DFT results

formula  space group  system  method  result  measured
Bi1 Na2 Rb1  Fm-3m  -  PBEsol  shear modulus (Hill average) 11.05 GPa; Young's modulus (Hill average) 27.34 GPa; elastic constant C11 30.42 GPa; elastic constant C12 10.76 GPa; elastic constant C44 11.95 GPa; Poisson's ratio (Hill average) 0.237  -
Cd1 Se1  R3m  -  PET-MAD-S 1.6 (machine-learned potential)  shear modulus (Hill average) 15.91 GPa; Young's modulus (Hill average) 43.00 GPa; elastic constant C11 71.90 GPa; elastic constant C12 38.61 GPa; elastic constant C13 34.04 GPa; elastic constant C33 76.37 GPa  Cd1 Se1 (P63mc): shear modulus = 15.29 GPa (polycrystal, 295 K, from pulse-echo speeds of sound), Young's modulus = 50 GPa
C4 Hf3 Nb2  C2/m  -  PET-MAD-S 1.6 (machine-learned potential)  shear modulus (Hill average) 144.6 GPa; Young's modulus (Hill average) 349.7 GPa; Poisson's ratio (Hill average) 0.209; longitudinal speed of sound in a polycrystal 6.043 km/s; transverse speed of sound in a polycrystal 3.665 km/s; elastic Debye temperature 510.4 K  -
Al6W5Ru  Immm  -  PET-OMat-S (machine-learned potential)  shear modulus (Hill average) 62.58 GPa; Young's modulus (Hill average) 168.3 GPa; Poisson's ratio (Hill average) 0.345; longitudinal speed of sound in a polycrystal 4.980 km/s; transverse speed of sound in a polycrystal 2.425 km/s; elastic Debye temperature 326.2 K  -
ErZrBi  P4/nmm  -  PET-OMat-S (machine-learned potential)  shear modulus (Hill average) 21.74 GPa; Young's modulus (Hill average) 59.11 GPa; elastic constant C11 79.17 GPa; elastic constant C12 66.49 GPa; elastic constant C13 54.91 GPa; elastic constant C33 128.4 GPa  -
Pt3Ag5  Cmmm  -  EAM (force field)  shear modulus (Hill average) 43.49 GPa; Young's modulus (Hill average) 118.7 GPa; energy relative to the R-3m structure 10.57 meV/atom; Poisson's ratio (Hill average) 0.365; longitudinal speed of sound in a polycrystal 3.698 km/s; transverse speed of sound in a polycrystal 1.707 km/s  -
Au5 Sb1 Sn1  P4/mmm  -  SevenNet-0 (machine-learned potential)  shear modulus (Hill average) 4.51 GPa; Young's modulus (Hill average) 13.31 GPa; elastic constant C11 100.3 GPa; elastic constant C12 78.35 GPa; elastic constant C13 80.06 GPa; elastic constant C33 99.49 GPa  -
Hg1 Mg2 Sn2 Te5  Cm  -  PET-OMAD-S (machine-learned potential)  shear modulus (Hill average) 21.69 GPa; Young's modulus (Hill average) 56.33 GPa; Poisson's ratio (Hill average) 0.299; longitudinal speed of sound in a polycrystal 3.371 km/s; transverse speed of sound in a polycrystal 1.806 km/s; elastic Debye temperature 197.5 K  -
Al4 Cu2 Nb1 W1  C222  C222 order  PET-OMAD-S (machine-learned potential)  shear modulus (Hill average) 63.65 GPa; Young's modulus (Hill average) 165.9 GPa; highest zone-centre vibration of the computed cell 403.4 cm⁻¹; energy relative to the C2 order 1.296 meV/atom; Poisson's ratio (Hill average) 0.303; longitudinal speed of sound in a polycrystal 5.532 km/s  -
Ag2 Ba1 Ga1  R-3m  -  PET-OMAD-S (machine-learned potential)  shear modulus (Hill average) 16.37 GPa; Young's modulus (Hill average) 43.70 GPa; elastic constant C11 84.83 GPa; elastic constant C12 43.85 GPa; elastic constant C13 22.43 GPa; elastic constant C33 61.89 GPa  -
Ca5 Se1 Te4  C2/m  -  SevenNet-l3i5 (machine-learned potential)  shear modulus (Hill average) 18.52 GPa; Young's modulus (Hill average) 47.51 GPa; Poisson's ratio (Hill average) 0.282; longitudinal speed of sound in a polycrystal 3.828 km/s; transverse speed of sound in a polycrystal 2.108 km/s; elastic Debye temperature 221.6 K  -
Cd1 Mg1 Te2  P-4m2  -  PBEsol  shear modulus (Hill average) 12.85 GPa; Young's modulus (Hill average) 34.75 GPa; elastic constant C11 60.59 GPa; elastic constant C12 23.81 GPa; elastic constant C13 33.77 GPa  -
Cs2 Cu2 Hf1 Se4  P1  -  MACE-MPA-0+D3(BJ) (machine-learned potential)  shear modulus (Hill average) 10.19 GPa; Young's modulus (Hill average) 26.21 GPa; highest zone-centre vibration of the computed cell 262.5 cm⁻¹; energy relative to the C222 order with 100% unlike pairs 97.31 meV/atom; Poisson's ratio (Hill average) 0.286; longitudinal speed of sound in a polycrystal 2.447 km/s  -
Eu2 S1 Te1  Pmc21  -  PBEsol  shear modulus (Hill average) 21.10 GPa; Young's modulus (Hill average) 53.74 GPa; largest spin moment on one atom 6.804 μB; Poisson's ratio (Hill average) 0.274; longitudinal speed of sound in a polycrystal 3.272 km/s; transverse speed of sound in a polycrystal 1.827 km/s  -
Mo1 Nb4 Re1  Cmmm  -  PET-OMat-S (machine-learned potential)  shear modulus (Hill average) 72.92 GPa; Young's modulus (Hill average) 196.3 GPa; Poisson's ratio (Hill average) 0.346; longitudinal speed of sound in a polycrystal 5.433 km/s; transverse speed of sound in a polycrystal 2.635 km/s; elastic Debye temperature 341.4 K  -
Mg3 S4 Te2 Zn3  P3m1  -  PBEsol  shear modulus (Hill average) 17.77 GPa; Young's modulus (Hill average) 48.10 GPa; elastic constant C11 81.82 GPa; elastic constant C12 41.08 GPa; elastic constant C13 35.16 GPa; elastic constant C33 107.0 GPa  -
K2SnHfSe4  P-1  -  PET-OMat-S (machine-learned potential)  shear modulus (Hill average) 19.02 GPa; Young's modulus (Hill average) 48.38 GPa; highest zone-centre vibration of the computed cell 213.7 cm⁻¹; energy relative to the P2/m order with 46% unlike pairs 130.6 meV/atom; Poisson's ratio (Hill average) 0.272; longitudinal speed of sound in a polycrystal 3.468 km/s  -
Hf1 N1 Nb2  P4/nmm  -  HSE06  shear modulus (Hill average) 67.93 GPa; Young's modulus (Hill average) 184.1 GPa; elastic constant C11 301.6 GPa; elastic constant C12 157.8 GPa; elastic constant C13 161.3 GPa; elastic constant C33 344.8 GPa  -
C1 Fe6 N2  P-31m  -  SevenNet-0 (machine-learned potential)  shear modulus (Hill average) 63.65 GPa; Young's modulus (Hill average) 174.4 GPa; elastic constant C11 285.6 GPa; elastic constant C12 186.7 GPa; elastic constant C13 186.9 GPa; elastic constant C33 319.0 GPa  -
B4 N5 Sb1  I-4  on the lattice of AlB4N5  SevenNet-l3i5 (machine-learned potential)  shear modulus (Hill average) 160.8 GPa; Young's modulus (Hill average) 429.4 GPa; elastic constant C11 571.0 GPa; elastic constant C12 337.1 GPa; elastic constant C13 365.5 GPa; elastic constant C33 636.8 GPa  -
Bi2 Ca1 O6 Zr1  R3  -  SevenNet-0 (machine-learned potential)  shear modulus (Hill average) 26.22 GPa; Young's modulus (Hill average) 69.85 GPa; elastic constant C11 130.4 GPa; elastic constant C12 79.51 GPa; elastic constant C13 37.68 GPa; elastic constant C33 85.84 GPa  -
As1 Ga1 N3 Sc3  P3m1  on the lattice of GaIn3N3As  SevenNet-l3i5 (machine-learned potential)  shear modulus (Hill average) 22.93 GPa; Young's modulus (Hill average) 62.91 GPa; elastic constant C11 115.0 GPa; elastic constant C12 55.10 GPa; elastic constant C13 74.03 GPa; elastic constant C33 99.43 GPa  -
Al2 O6 Zn3  R3m  -  PBEsol  shear modulus (Hill average) 55.28 GPa; Young's modulus (Hill average) 150.2 GPa; elastic constant C11 248.9 GPa; elastic constant C12 154.6 GPa; elastic constant C13 115.0 GPa  -
Pb2 Si13 Sn1  P-42m  -  SG4  shear modulus (Hill average) 42.71 GPa; Young's modulus (Hill average) 108.4 GPa; elastic constant C11 120.4 GPa; elastic constant C12 56.85 GPa; elastic constant C13 56.64 GPa; elastic constant C33 121.2 GPa  -